rhombohedral GaIn4Sb5 (space group R-3m, #166), under 3 GPa; EV93; density of states within about 0.2 eV of the Fermi level: 0.560 states/eV per atom
orthorhombic GeLaPtSi (space group Cmcm, #63); PBEsol; density of states within about 0.2 eV of the Fermi level: 0.344 states/eV per atom; shear modulus (Hill average): 56.96 GPa; Young's modulus (Hill average): 147.2 GPa; Poisson's ratio (Hill average): 0.292; longitudinal speed of sound in a polycrystal: 4.620 km/s; transverse speed of sound in a polycrystal: 2.504 km/s
CaZnBiSb (space group I4/mmm), +0.5% biaxial strain in the (100) plane; r2SCAN; density of states within about 0.2 eV of the Fermi level: 0.119 states/eV per atom; energy relative to the unstrained cell: 0.291 meV/atom; mean in-plane stress, positive in tension: 0.351 GPa
tetragonal Fe4STe3 (space group P4mm, #99), (001) biaxial strain, ε_∥ = +4.5%, ε_⊥ = 0; MGGAC; density of states within about 0.2 eV of the Fermi level: 0.865 states/eV per atom; spin polarisation near the Fermi level: -32.37 %; largest spin moment on one atom: 2.999 μB
epsilon-Ti2N (space group P42/mnm), +1.5% shear strain between [110] and [001]; r²SCAN-L; density of states within about 0.2 eV of the Fermi level: 0.480 states/eV per atom
cubic O2W (space group Fm-3m, #225); PBEsol; density of states within about 0.2 eV of the Fermi level: 1.432 states/eV per atom; mean Fermi velocity: 2.132 10⁵ m/s; shear modulus (Hill average): 43.45 GPa; Young's modulus (Hill average): 124.8 GPa; energy relative to the rutile structure: 461.8 meV/atom; Poisson's ratio (Hill average): 0.436
tetragonal NbSbTiZr (space group I4/mmm, #139); SOGGA; density of states within about 0.2 eV of the Fermi level: 0.680 states/eV per atom
Ge (space group R-3m); HSE06; density of states within about 0.2 eV of the Fermi level: 0.412 states/eV per atom; mean Fermi velocity: 15.51 10⁵ m/s
V2Si (space group I4/mcm); PBEsol; density of states within about 0.2 eV of the Fermi level: 1.107 states/eV per atom
tetragonal AgNiSi2Zr (space group I-4m2, #119); HSE06; density of states within about 0.2 eV of the Fermi level: 0.236 states/eV per atom; shear modulus (Hill average): 72.67 GPa; Young's modulus (Hill average): 188.8 GPa; elastic constant C11: 220.8 GPa; elastic constant C12: 119.2 GPa; elastic constant C13: 118.3 GPa
LaIrSiP (space group P4/nmm); HSE06; density of states within about 0.2 eV of the Fermi level: 0.276 states/eV per atom; shear modulus (Hill average): 69.99 GPa; Young's modulus (Hill average): 174.8 GPa; elastic constant C11: 247.9 GPa; elastic constant C12: 106.9 GPa; elastic constant C13: 46.42 GPa
CaYAg2Sn2 (space group P-3m1); r2SCAN; density of states within about 0.2 eV of the Fermi level: 0.422 states/eV per atom
orthorhombic MoPtTi (space group Cmmm, #65); PBEsol; density of states within about 0.2 eV of the Fermi level: 0.892 states/eV per atom; shear modulus (Hill average): 67.37 GPa; Young's modulus (Hill average): 184.2 GPa; Poisson's ratio (Hill average): 0.367; longitudinal speed of sound in a polycrystal: 5.093 km/s; transverse speed of sound in a polycrystal: 2.337 km/s
ThCr2Si2-type BaPd2As2 (space group I4/mmm), at 1.5 GPa; HSE06; density of states within about 0.2 eV of the Fermi level: 0.351 states/eV per atom
tetragonal Ni2ScTi (space group P4/mmm, #123); optB86b-vdW; density of states within about 0.2 eV of the Fermi level: 1.036 states/eV per atom; mean Fermi velocity: 3.171 10⁵ m/s
hexagonal NTi (space group P-6m2, #187); HSE06; density of states within about 0.2 eV of the Fermi level: 0.105 states/eV per atom; spin polarisation near the Fermi level: -16.35 %; largest spin moment on one atom: 0.779 μB
tetragonal CuNi4Pt4 (space group I4/mmm, #139), ε_biax = -1.5% in the (110) plane; PBEsol; density of states within about 0.2 eV of the Fermi level: 1.613 states/eV per atom; spin polarisation near the Fermi level: -51.43 %; largest spin moment on one atom: 0.626 μB; energy relative to the unstrained cell: 4.587 meV/atom; mean in-plane stress, positive in tension: -3.998 GPa
trigonal AuInNi2Sb (space group P3m1, #156); HSE06; density of states within about 0.2 eV of the Fermi level: 0.290 states/eV per atom
orthorhombic IrTa4Zn3 (space group Pmmm, #47), at the lattice parameters of Hf4IrZn3; PBEsol; density of states within about 0.2 eV of the Fermi level: 1.012 states/eV per atom
cubic GeNi3 (space group Fm-3m, #225); PBEsol; density of states within about 0.2 eV of the Fermi level: 0.687 states/eV per atom; mean Fermi velocity: 4.490 10⁵ m/s
rhombohedral AgSb2Te4 (space group R-3m, #166); rev-vdW-DF2 (remark: doubtful); density of states within about 0.2 eV of the Fermi level: 0.537 states/eV per atom
cubic AlCo2Nb (space group Fm-3m, #225), at the lattice parameters of NbIr2Al; HSE06; density of states within about 0.2 eV of the Fermi level: 0.337 states/eV per atom; spin polarisation near the Fermi level: -38.62 %; largest spin moment on one atom: 1.703 μB; vs lab value: unstrained AlCo2Nb (Fm-3m): ordered moment = 0.67 μB (for Co)
SrGe2P2 (space group R-3m), +1.5% uniaxial strain along [0001]; rev-vdW-DF2; density of states within about 0.2 eV of the Fermi level: 0.051 states/eV per atom; energy relative to the unstrained cell: 0.861 meV/atom; uniaxial stress, positive in tension: 0.898 GPa
tetragonal CoFe5Rh2 (space group I4/mmm, #139); r2SCAN; density of states within about 0.2 eV of the Fermi level: 0.270 states/eV per atom; spin polarisation near the Fermi level: -8.04 %; largest spin moment on one atom: 3.203 μB
tetragonal CoGaNi6 (space group P4/mmm, #123); LDA; density of states within about 0.2 eV of the Fermi level: 1.242 states/eV per atom; spin polarisation near the Fermi level: -60.98 %; largest spin moment on one atom: 1.732 μB
rhombohedral CoLa2MnO6; PBEsol; density of states within about 0.2 eV of the Fermi level: 0.530 states/eV per atom; spin polarisation near the Fermi level: -84.56 %; shear modulus (Hill average): 50.63 GPa; Young's modulus (Hill average): 138.8 GPa; elastic constant C11: 246.0 GPa; elastic constant C12: 162.6 GPa
trigonal Se4Ta2Te2Zr (space group P3m1, #156), at the lattice parameters of ZrPt2Se4Te2; rev-vdW-DF2; density of states within about 0.2 eV of the Fermi level: 0.688 states/eV per atom
tetragonal Ir3Si (space group I4/mcm, #140), ε_biax = -3% in the (110) plane; LAK (remark: doubtful: the average over energy may be far from the value at the Fermi level itself, and can even change the other way); density of states within about 0.2 eV of the Fermi level: 0.531 states/eV per atom
tetragonal Mn4Ti5W (space group P4/mmm, #123), under 16 GPa; LDA; density of states within about 0.2 eV of the Fermi level: 1.030 states/eV per atom
monoclinic InTe4Ti2 (space group P2/m, #10), at the lattice parameters of Zr2InTe4; r2SCAN; density of states within about 0.2 eV of the Fermi level: 0.856 states/eV per atom; shear modulus (Hill average): 12.94 GPa; Young's modulus (Hill average): 31.24 GPa; Poisson's ratio (Hill average): 0.207; longitudinal speed of sound in a polycrystal: 2.642 km/s; transverse speed of sound in a polycrystal: 1.606 km/s
rhombohedral Pd2Se3 (space group R-3m, #166), under 3 GPa; r2SCAN; density of states within about 0.2 eV of the Fermi level: 0.505 states/eV per atom
monoclinic Co3FeNi4 (space group Cm, #8); r2SCAN; density of states within about 0.2 eV of the Fermi level: 0.893 states/eV per atom; spin polarisation near the Fermi level: -69.95 %; largest spin moment on one atom: 2.921 μB